{"compound": "VCl3", "space_group": "P-1", "method": "r2SCANh", "r2SCANh band gap [eV]": 2.22, "r²SCANh direct–fundamental gap difference [eV]": 0.00, "experiment": "VCl3 (R-3): band gap 2.08 eV (film, 1 layer, 4.3 K, scanning tunnelling spectroscopy)"}
{"compound": "CsRb2Rh", "space_group": "Fm-3m", "method": "r2SCANh", "r2SCANh band gap [eV]": 0.77}
{"compound": "cubic SrMnO3", "method": "r2SCANh", "r2SCANh band gap [eV]": 1.65, "r²SCANh direct–fundamental gap difference [eV]": 0.00, "experiment": "SrMnO3 (4H hexagonal perovskite, P63/mmc): band gap 2.5 eV (film, UV-Vis transmission)"}
{"compound": "K2NiF4-type Sr2CrO4", "method": "r2SCANh", "r2SCANh band gap [eV]": 1.67, "r²SCANh direct–fundamental gap difference [eV]": 0.02, "experiment": "Sr2CrO4 (I4/mmm): band gap 0.3 eV (film, in-plane optical conductivity)"}
{"compound": "Li5Mn3O8", "space_group": "P1", "method": "r2SCANh", "r2SCANh band gap [eV]": 1.62, "r²SCANh direct–fundamental gap difference [eV]": 0.21}
{"compound": "CrBr2", "space_group": "C2/m", "method": "r2SCANh", "r2SCANh band gap [eV]": 2.49, "r²SCANh direct–fundamental gap difference [eV]": 0.04}
{"compound": "KFeIO6", "space_group": "P312", "method": "r2SCANh", "r2SCANh band gap [eV]": 1.24, "r²SCANh direct–fundamental gap difference [eV]": 0.10}
{"compound": "Cs2InCrCl6", "space_group": "Fm-3m", "method": "r2SCANh", "r2SCANh band gap [eV]": 1.62, "r²SCANh direct–fundamental gap difference [eV]": 0.00}
{"compound": "FeTaO4", "space_group": "I41md", "method": "r2SCANh", "r2SCANh band gap [eV]": 3.02}
{"compound": "YCrO4", "space_group": "I41/a", "method": "r2SCANh", "r2SCANh band gap [eV]": 1.45, "r²SCANh direct–fundamental gap difference [eV]": 0.37}
{"compound": "Cr3MoS6", "space_group": "R-3", "method": "r2SCANh", "r2SCANh band gap [eV]": 1.15, "r²SCANh direct–fundamental gap difference [eV]": 0.17}
{"compound": "NaCuFe2S4", "space_group": "Pc", "method": "r2SCANh", "r2SCANh band gap [eV]": 1.60}
{"compound": "LiMnGa2O5", "space_group": "C2/m", "method": "r2SCANh", "r2SCANh band gap [eV]": 2.58, "r²SCANh direct–fundamental gap difference [eV]": 0.00}
{"compound": "MnB2O4", "space_group": "P21", "method": "r2SCANh", "r2SCANh band gap [eV]": 5.15, "r²SCANh direct–fundamental gap difference [eV]": 0.04}
{"compound": "MnFeSiN3", "space_group": "Cc", "method": "r2SCANh", "r2SCANh band gap [eV]": 1.88, "r²SCANh direct–fundamental gap difference [eV]": 0.01}